Computed values

- trigonal InSe3Si [#162]: r2SCAN+rVV10 calculated direct gap Eg^dir 1.72 eV
- monoclinic AgAuSe3Te [#11]: HSE06 hybrid DFT calculated direct gap Eg^dir 1.05 eV, calculated band gap with SOC 0.27 eV
- triclinic HfO16Sn12Sr3 [#1]: HSE06 hybrid DFT calculated direct gap Eg^dir 0.76 eV
- Sr3BiN [P63/mmc]: HSE06 hybrid DFT calculated direct gap Eg^dir 0.84 eV, calculated band gap with SOC 0.53 eV; vs lab value: Sr3BiN (Pm-3m): optical gap = 0.89 eV (at an unstated temperature, by diffuse reflectance, on a powder), band gap = 0.89 eV (powder, diffuse reflectance)
- orthorhombic As2Rb2Si [#72]: HSE06 hybrid DFT calculated direct gap Eg^dir 2.06 eV, calculated band gap with SOC 1.70 eV
- CaY2S4 [Pnma]: HSE06 hybrid DFT calculated direct gap Eg^dir 2.46 eV, calculated band gap with SOC 2.45 eV
- monoclinic AlCsSe2 [#15]: HSE06 hybrid DFT calculated direct gap Eg^dir 3.59 eV, calculated band gap with SOC 3.57 eV
- monoclinic BaFSe [#12]: HSE06 hybrid DFT calculated direct gap Eg^dir 2.98 eV, calculated band gap with SOC 2.91 eV
- tetragonal Ag2RaS2 [#141]: HSE06 hybrid DFT calculated direct gap Eg^dir 3.15 eV
- hexagonal CuGeLa3Se7 [#173]: HSEsol calculated direct gap Eg^dir 2.21 eV, calculated band gap with SOC 2.00 eV, D_calc 6.13 g/cm³, decomposition energy ΔEd (compound minus competing phases) -48 meV atom⁻¹; vs lab value: band gap = 2.0 eV (hexagonal, approximate value)
- orthorhombic dicalcium ruthenate [#61]: HSE06 hybrid DFT calculated direct gap Eg^dir 2.08 eV, D_calc 4.58 g/cm³, decomposition energy ΔEd (compound minus competing phases) -4 meV atom⁻¹
- monoclinic yttrium disulfide [#14]: HSE06 hybrid DFT calculated direct gap Eg^dir 1.99 eV, calculated band gap with SOC 1.13 eV